Calculated properties

With PBE, we obtain for a neutral gold antisite on the manganese site (AuMn) in MnAu₂ (space group I4/mmm, #139) (27-atom host supercell) a density of states within about 0.4 eV of the Fermi level of 0.397 states/eV per atom, a spin polarisation near the Fermi level of -15.05 %, a net spin moment of the cell of 31.68 μB and a largest spin moment on one atom of 3.878 μB.
With HSE06@PBE, we obtain for the (100) surface of Ga2AlNP2 (space group Imm2) (7.2 Å film) an electron affinity of 4.29 eV.
With HSE06@PBE, we obtain for a (111) slab of alpha-Li₂O (13.2 Å thick film) an electron affinity of 0.89 eV.
With PBE, we obtain for Sr₂GaTaO₆ (space group I4/m, #87) a lattice constant a of 5.619 Å and a lattice constant c of 8.025 Å. Measurements on it find a = 5.575, c = 7.895 Å (295 K, neutron powder diffraction).